Simulation summary

When GeO2 (rutile, P42/mnm) is measured, the band gap is 4.68 eV (10 K, optical absorption). With vdW-DF, we obtain for cristobalite-type germanium dioxide in #92 a calculated minimum direct band gap of 3.469 eV.
Calculations on Ge substituting for Al in fluorite-type Al2Cu in Fm-3m (6.25% Ge) with LDA yield a mean density of states in a window of roughly ±0.4 eV centred on EF of 0.271 states/eV per atom.
With SevenNet-0 (machine-learned potential), we obtain for a (11-20) slab of ScZnAlO4 in #160 (6.4 Å thick) a surface energy σ of 1.03 J/m2.
Calculations on substitutional P on the S site (PS) in tricobalt tetrasulfide in #227 (doped with 6.25% phosphorus) with LDA yield a mean density of states in a window of roughly ±0.4 eV centred on EF of 0.674 states/eV per atom.
With PET-OMat-S (machine-learned potential), we obtain for Sn substituting for Ti in Ti2CrN3 in P-3m1 (1 in 8) a ΔE_sub of 6.53 eV.
With vdW-DF-C09, we obtain for V substituting for Mo (site 3 of 3) in WMo3S7Te in P3m1 (1 in 9) (remark: doubtful: it includes the strain energy of another functional's geometry) a ΔE_sub of -0.08 eV.
When (In0.25Ga0.75)2O3 (alloy) is measured, the band gap is 4.55 eV (film). Calculations on substitutional Zn on the Ga site (ZnGa) (site 2 of 3) in InGa3O6 in #146 (doped with 16.7% zinc) with PBE+D3(BJ) yield a calculated largest spacing between adjacent energy levels near the Fermi level of 2.104 eV and a calculated electronic gap between occupied and empty levels of 0.000 eV.
With LDA, we obtain for WTi3C4 in #166 a mean density of states in a window of roughly ±0.4 eV centred on EF of 0.288 states/eV per atom.